Task: estimate the r2SCAN meta-GGA result for the W2MoGe2Si4 (110) surface (No. 44) (9.3 Å thick film).
Answer: theoretical band gap 0.0 eV

Task: estimate the DFT (PBEsol) result for ScGa2N3 (No. 36).
Answer: theoretical band gap 3.0 eV

As measured, Ge0.2Si0.8 (alloy, amorphous) has an optical gap of 1.62 eV (film, hydrogenated (a-Si1-xGex:H), glow discharge).
Q: What does HSE06@PBE give for the ordered Ge0.2Si0.8 (100) surface (No. 12) (slab thickness 16.9 Å, H-passivated)?
A: The theoretical band gap is 1.5 eV.

In the lab, bulk GaN (zincblende, F-43m) shows a band gap of 3.28 eV (0 K).
Q: What does PBE0@PBE give for the zinc-blende GaN (110) surface (No. 216) (8.0 Å thick film)?
A: The theoretical band gap is 3.4 eV.

Task: estimate the DFT-LDA result for the MnCuCdAl (110) surface (No. 99) (4.0 Å thick film).
Answer: theoretical band gap 0.0 eV

In experiments on In0.25Ga0.75As (alloy, F-43m), the band gap is 1.18 eV (film, strained on GaAs, optical measurement).
Task: estimate the r²SCAN+D3(BJ)-ATM result for ordered In0.25Ga0.75As (No. 215).
Answer: theoretical band gap 0.6 eV

Measurements on bulk NiAl3 (Pnma) find a band gap of 0 eV (metallic, no gap).
Q: What does r2SCAN meta-GGA give for the (010) surface of NiAl3 (Pnma) (7.3 Å film)?
A: The theoretical band gap is 0.0 eV.

Q: What does WC give for the (001) surface of MoSi2-type Hf2Cu (I4/mmm) (5.6 Å film)?
A: The theoretical band gap is 0.0 eV.

Q: What does DFT-LDA give for Ge2Sb2Se5 (No. 8)?
A: The theoretical band gap is 0.0 eV.

Q: What does WC give for LiCo3Fe3Ge4 (No. 160)?
A: The theoretical band gap is 0.0 eV.

Task: estimate the PBE0@PBE result for a sheet of AlOF (Pmmn) (2 layers).
Answer: theoretical band gap 8.2 eV

In experiments on bulk MgF2 (P42/mnm), the band gap is 12.4 eV (reflectance).
Task: estimate the r2SCAN meta-GGA result for the pyrite-type MgF2 (001) surface (9.9 Å thick film).
Answer: theoretical band gap 6.6 eV

Q: What does r2SCAN meta-GGA give for the (11-20) surface of GeSnSSe (R3m) (6.0 Å film)?
A: The theoretical band gap is 1.0 eV.

As measured, GaAs (phase not stated) has a band gap of 1.42 eV (approximate, undoped).
Task: estimate the DFT-LDA result for the (10-10) surface of wurtzite GaAs (P63mc) (17.5 Å film).
Answer: theoretical band gap 0.5 eV

Experiment gives bulk MgSiO3 (enstatite, Pbca) a band gap of 8.8 eV (300 K, normal-incidence specular reflectance).
Q: What does HSE06@PBE give for the (0001) surface of akimotoite (MgSiO3) (No. 148) (9.1 Å thick film)?
A: The theoretical band gap is 5.4 eV.

Q: What does LAK give for MgV2O6 (C2/m)?
A: The theoretical band gap is 3.0 eV.

In experiments on bulk TiN (rock-salt (B1), Fm-3m), the band gap is 0 eV (a metal, no gap).
Q: What does LDA (VWN) give for the (001) surface of rock-salt TiN (Fm-3m) (8.3 Å film)?
A: The theoretical band gap is 0.0 eV.

Q: What does PBE0 give for ordered Cd0.25Mg0.25Zn0.5O (No. 38)?
A: The theoretical band gap is 2.9 eV.

Q: What does DFT (PBE) give for the (010) surface of GeSiO4 (Cmmm) (9.2 Å film)?
A: The theoretical band gap is 1.7 eV.

As measured, bulk MgAl (phase not stated) has a band gap of 0 eV (metallic, no gap).
Q: What does DFT (PBE) give for the MgAl (11-20) surface (No. 166) (9.1 Å thick film)?
A: The theoretical band gap is 0.0 eV.

Measurements on bulk GeS (orthorhombic layered, Pnma) find a band gap of 1.69 eV (80 K, optical absorption).
Q: What does DFT (PBEsol) give for the GeS (11-20) surface (No. 160) (15.0 Å thick film) (remark: doubtful: the cells may differ in a second way, such as a distortion that only some of them made, so their differences needn't come from the stated change)?
A: The theoretical band gap is 0.7 eV.

When Ca2Sn (Pnma) is measured, the band gap is 0.9 eV (298 K, from conductivity slope or optical absorption edge, not stated which).
Q: What does r2SCAN meta-GGA give for Ca2Sn (No. 194)?
A: The theoretical band gap is 0.0 eV.

When bulk AlCu (body-centered orthorhombic) is measured, the band gap is 0 eV (metallic, no gap).
Q: What does DFT (PBE) give for the AlCu (10-10) surface (No. 166) (5.6 Å thick film)?
A: The theoretical band gap is 0.0 eV.

Experiment gives ZnGa2Te4 (I-4) a band gap of 1.35 eV (defect chalcopyrite, 298 K, structure assignment uncertain).
Q: What does HSE06@PBE give for defect chalcopyrite ZnGa2Te4?
A: The theoretical band gap is 1.8 eV.